| Formula | Space group | Theory | V/N [Å³ per atom] | expt. |
|---|---|---|---|---|
| RbAg2SbS4 | P3221 | B3LYP | 29 | volume = 26.49 Å³/atom (diffraction) |
| rhombohedral Bi2Se3 | R-3m | r2SCAN | 30 | volume = 28.38 Å³/atom (diffraction) |